First-principles data

formula; space group; case; method; remark; result; measured
ordered Mg0.5Cd0.5Se; R-3m, rhombohedral; with the lattice vectors of MgZnSe2; PBEsol; doubtful; hole eff. mass (directional harmonic avg.) 0.560 m0; -
ceria (CeO2); Fm-3m; +0.75% biaxial strain in the (001) plane; LDA; -; calculated smallest direct gap 1.909 eV; unstrained CeO2 (cubic fluorite, Fm-3m): smallest direct gap 3.27 eV (powder, UV-vis absorption)
BeTe; F-43m; -; PBEsol; -; cell volume per atom 22.0 Å³/atom; -
cubic boron monoarsenide; F-43m, cubic; +0.8% biaxial strain parallel to (111); PET-OMat-S (machine-learned potential); -; "E_strained − E_unstrained 1.755 meV per atom; avg. in-plane stress (+ = tension) 2.542 GPa"; -
hexagonal Li3Sb; P63/mmc; -; PBEsol; -; calculated band-gap energy 0.41 eV; band gap 1.0 eV (α, Na3As type, thermal gap, approximate)
L12 Au3Pt; -; -; PBEsol; -; cell volume per atom 16.5 Å³/atom; -
hcp hafnium metal; -; -; PBEsol; -; ρ(300 K) 29.7 μΩ·cm; resistivity 30 μΩ cm (α hcp)
L12 LaPd3; -; -; PBE; -; cell volume per atom 18.9 Å³/atom; volume 18.85 Å³/atom (diffraction)